Crystal; Symmetry; System; Functional; Result; experiment
AlB2-type NbB2; -; (10-10) plane strained biaxially by -1.6%; PET-OMAD-S (machine-learned potential); minimum optical phonon frequency ω_min at the Γ point (imaginary modes negative) 410.1 1/cm; -
Ga2Se2S; Cm; -; evGW@r²SCAN; theoretical energy band gap 2.46 eV; -
MoSi2; P4/mmm; -; LDA; heat of formation -0.14 eV per atom; MoSi2 (I4/mmm): formation enthalpy = -132 kJ/mol (298 K, Knudsen effusion)
Ba2CoAuN; P4/mmm; at 3 GPa; r²SCAN; mean density of states in a window of roughly ±0.2 eV centred on EF 0.424 states/eV per atom; -